DFT results

* Sn2SbTe3Se (C2, #5): DFT-PBEsol atomic volume 31.8 Å³/atom
* Hg2CuBSe4 (C2, #5): DFT (r2SCAN) atomic volume 22.5 Å³/atom
* CoPdSb4 (P21/c, #14): hybrid DFT (HSE06) atomic volume 21.2 Å³/atom
* NiZn2Ba3O6 (C2, #5): r2SCAN+rVV10 atomic volume 16.5 Å³/atom
* CuZrLa (Cmcm, #63): r2SCAN+D3(BJ) atomic volume 23.0 Å³/atom
* TlPtAsO6 (P312): DFT (r2SCAN) atomic volume 11.7 Å³/atom
* NiAs-type BaO: SevenNet-0+D3(BJ) (machine-learned potential) atomic volume 21.2 Å³/atom
* PdRhY2 (I4/mmm, #139): BEEF-vdW atomic volume 21.2 Å³/atom
* Ni3PdCo4 (C2/m, #12): DFT (r2SCAN) atomic volume 11.3 Å³/atom
* PtRu (P-6m2, #187): DFT-PBEsol atomic volume 14.2 Å³/atom
* HgCu2GeTe3S (Cm, #8): DFT (r2SCAN) atomic volume 26.3 Å³/atom
* Al3Ag (Pmmn, #59): PET-MAD-S 1.6 (machine-learned potential) atomic volume 16.2 Å³/atom
* Pd3Ti5 (P4/mmm, #123): DFT (r2SCAN) atomic volume 15.8 Å³/atom
* Li2SiGe3As6 (P1): PET-MAD-S 1.6 (machine-learned potential) atomic volume 22.7 Å³/atom
* HgCuAgSiS4 (I-4, #82): DFT (r2SCAN) atomic volume 20.7 Å³/atom
* BaNa4As2 (R-3m, #166): DFT (r2SCAN) atomic volume 27.0 Å³/atom
* Mg5S3Te2 (Immm, #71): hybrid DFT (HSE06) atomic volume 20.9 Å³/atom
* NaK7O4 (Imm2, #44): MACE-MPA-0 (machine-learned potential) atomic volume 25.4 Å³/atom
* Lu2Y2S3O4 (Amm2, #38): DFT-PBEsol atomic volume 16.0 Å³/atom
* HgBe3TeS3 (R3m, #160): DFT-PBEsol atomic volume 18.5 Å³/atom
* Ca2SnO4 (Pbam): hybrid DFT (HSE06) atomic volume 13.0 Å³/atom [experiment: volume 13.02 Å³/atom (diffraction)]
* TiZn2Ag4GeSe8 (C2, #5): DFT (r2SCAN) atomic volume 24.9 Å³/atom
* SnO2 (P6322, #182): r2SCAN-L atomic volume 23.8 Å³/atom [experiment: SnO2 (P42/mnm): volume 11.92 Å³/atom (diffraction)]
* In6Al4P7NAs2 (Pm): DFT (r2SCAN) atomic volume 22.9 Å³/atom
* RbCs3Ge2Cl6Br2 (Amm2, #38): DFT (r2SCAN) atomic volume 34.7 Å³/atom
* 4H-SiC: non-SCC DFTB (tight binding) atomic volume 10.5 Å³/atom [experiment: SiC (R3m): volume 10.35 Å³/atom (diffraction)]
* SnGeSiC7 (Cm, #8): GFN1-xTB (tight binding) atomic volume 9.3 Å³/atom
* Al2AgCuSTe3 (P1, #1): DFT-PBEsol atomic volume 25.8 Å³/atom
* Cs2RuF2I4 (I4/mmm): SevenNet-0 (machine-learned potential) (remark: doubtful: it relaxed to a cell whose proportions differ from the given one's by over 8%) atomic volume 38.6 Å³/atom
* AgPd4 (Immm, #71): DFT (r2SCAN) atomic volume 15.4 Å³/atom
* SnSiGe2 (P-3m1, #164): DFT-PBEsol atomic volume 24.9 Å³/atom
* Cd2Rb2SSe2 (C2/m, #12): r2SCAN+D3(BJ)-ATM atomic volume 30.9 Å³/atom